According to GW (G0W0 from PBE), silver tantalate (Pm-3m) has a calculated min. direct gap of 3.663 eV.

According to GW (G0W0 from PBE), HfZrNi2Sn2 intermetallic (R3m) has a calculated min. direct gap of 1.130 eV.

At the r2SCAN level, zinc-blende ZnSe (F-43m) (+1.2% biaxial strain in the (001) plane) shows a calculated min. direct gap of 1.804 eV. Experiment gives unstrained ZnSe (cubic, F-43m) a band gap of 2.6 eV.

At the HSE06 level, cubic gallium nitride shows a calculated min. direct gap of 3.048 eV. In the lab, it shows a band gap of 3.23 eV (zincblende, direct, modulated photoreflectance).

At the PBE level, WMoS3Se (P3m1) (-0.75% biaxial strain in the (0001) plane) shows a calculated min. direct gap of 1.239 eV.

At the PBE level, ordered Na0.25Rb0.75H (Pmmm) shows a calculated min. direct gap of 2.389 eV.

According to GW (G0W0 from PBE), hexagonal gallium phosphide (biaxial ε_∥ = -1%, (0001) plane) has a calculated min. direct gap of 2.202 eV. When GaP (P63mc) is measured, the band gap is 2.19 eV (nanostructure, film, 10 K, photoluminescence excitation).

According to HSE06@PBE, Ge2ZrHfO6 (Pmm2) has a calculated min. direct gap of 3.074 eV.

At the PBE level, CaHfO2S (P4/mmm) shows a calculated min. direct gap of 2.817 eV.

At the PBEsol level, 51R-silicon carbide shows a calculated min. direct gap of 2.991 eV. As measured, SiC (3C, F-43m) has a smallest direct gap of 5.8 eV (X5v-X1c critical point transition, assigned with band calculation, reflectivity).

At the GW (G0W0 from PBE) level, the calcium magnesium antimonide CaMg2Sb2 (P-3m1) (biaxial ε_∥ = +2.4%, (10-10) plane) shows a calculated min. direct gap of 2.157 eV.

At the PBE0 level, the sodium magnesium selenide Na2MgSe2 (Ibam) (+1.2% [001] uniaxial strain) shows a calculated min. direct gap of 3.783 eV.